| compound | space group | system | theory | remark | result | experiment |
|---|---|---|---|---|---|---|
| Li2CdIn | F-43m | - | PBEsol | - | calculated band gap 0.00 eV | - |
| MoFeIr2 | No. 47 | - | AM05 | not the ground state | calculated band gap 0.00 eV | - |
| TaW3Si8 | No. 12 | - | PET-OMAD-S (machine-learned potential) | - | bulk modulus 205 GPa | - |
| NiAs-type scandium monotelluride | - | applied [1-100]–[11-20] shear of +0.75% | PBEsol | - | density of states within about 0.2 eV of the Fermi level 0.791 states/eV per atom; energy relative to the unstrained cell 0.149 meV/atom; shear stress 0.238 GPa | - |
| Ca4P2HBr | No. 166 | - | r2SCAN | - | density 2.562 g/cm³; mean distance to the nearest neighbour 2.868 Å; lattice constant a 4.202 Å; lattice constant c 38.55 Å; mean distance from the P site to its 6 nearest neighbours 2.818 Å | - |
| ordered MgSnS1.5Se0.5 | No. 166 | - | PBEsol | - | volume 21.3 Å³/atom | - |
| ordered Ba0.5Sr0.5TiO3 | No. 123 | ε_biax = +1.6% in the (001) plane | PBEsol | - | volume 12.4 Å³/atom | - |
| AuIF6 | Fm-3m | - | LDA (VWN) | doubtful: it includes the strain energy of another functional's geometry | energy relative to the Immm structure -0.080 meV/atom | - |
| VMnCoNi | No. 47 | - | PBEsol | doubtful | density of states within about 0.2 eV of the Fermi level 0.929 states/eV per atom; mean Fermi velocity 2.850 10⁵ m/s; spin polarisation near the Fermi level 6.39 %; largest spin moment on one atom 1.720 μB; magnetocrystalline anisotropy (positive for an easy axis) -0.018 meV/atom; magnetocrystalline anisotropy per volume (positive for an easy axis) -0.268 MJ/m³ | - |
| wurtzite ZnTe | P63mc | -1% uniaxial strain along [11-20] | HSE06 | - | mean electron effective mass 0.12 m_e | unstrained ZnTe (F-43m): electron mass 0.13 m_e |
| In2GaAlO6 | Cm | +0.5% biaxial strain in the (010) plane | r2SCAN | - | energy relative to the unstrained cell 0.376 meV/atom; mean in-plane stress, positive in tension 1.452 GPa | - |
| FeCuSb2O6 | R3 | - | PBEsol | - | volume 13.2 Å³/atom | - |
| zirconium disulphide | No. 186 | - | HSE12s | - | mean electron effective mass 0.67 m_e | - |
| ScBiS3 | R3c | - | r2SCAN | doubtful: two programs disagree under PBEsol | hole mass (harmonic mean over directions) 0.995 m_e | - |
| ScAl2BP4 | No. 44 | - | HSE06 | - | calculated band gap 0.00 eV | - |
| ordered MoSSe0.5Te0.5 | - | sheet | evGW0@r²SCAN | - | calculated band gap 2.23 eV | - |
| ZnInPTe | No. 160 | - | MACE-MPA-0+D3(BJ) (machine-learned potential) | - | volume 27.0 Å³/atom | - |
| Co3Cu5 | No. 25 | - | SevenNet-0 (machine-learned potential) | - | volume 11.5 Å³/atom | - |
| Pd9HfPb2 | P-3m1 | - | PET-OMat-S (machine-learned potential) | - | formation energy -0.47 eV/atom | - |
| C2H6Cl2SSe | No. 4 | - | rVV10 | - | calculated smallest direct gap 2.411 eV | - |
| ZrTi2Se6 | No. 12 | biaxially strained by +2% in the (001) plane, cell otherwise fixed | rev-vdW-DF2 | - | density of states within about 0.2 eV of the Fermi level 0.218 states/eV per atom; energy relative to the unstrained cell 4.373 meV/atom; mean in-plane stress, positive in tension 1.512 GPa | - |
| Ti3InN | No. 221 | ε_biax = -1% in the (001) plane | revTPSS | - | calculated band gap 0.00 eV | - |
| HgCu5 | No. 38 | - | r2SCAN | - | density of states within about 0.2 eV of the Fermi level 0.271 states/eV per atom; energy relative to the P-62m structure 32.52 meV/atom | - |
| ReWCr10 | No. 2 | - | HSEsol | - | calculated band gap 0.00 eV | - |
| Mo7Pt | No. 123 | - | PBEsol+DMFT | - | calculated band gap 0.00 eV | - |
| K3BP2 | No. 15 | - | PBEsol | - | volume 28.1 Å³/atom | volume 29.20 Å³/atom (diffraction) |
| AlB4NP4 | No. 160 | at a pressure of 5 GPa | HSE06 | - | density of states within about 0.2 eV of the Fermi level 0.128 states/eV per atom | - |
| Nb2PtNi3 | No. 25 | - | PET-OMat-S (machine-learned potential) | without LO-TO splitting | highest zone-center phonon frequency 227 cm-1 | - |
| C14H10N4O4 | No. 2 | - | HSE06+D3 | - | calculated smallest direct gap 4.282 eV | - |
| Rb2PtC6N6 | No. 162 | - | r2SCAN | - | mean electron effective mass 4.65 m_e | - |
| RbRhS2 | No. 166 | - | r2SCAN | - | elastic constant C33 98.49 GPa; elastic constant C44 37.57 GPa; Poisson's ratio (Hill average) 0.267; longitudinal speed of sound in a polycrystal 4.991 km/s; transverse speed of sound in a polycrystal 2.814 km/s; elastic Debye temperature 337.4 K | - |
| TiIr7 | No. 225 | - | PBEsol | - | volume 14.1 Å³/atom | - |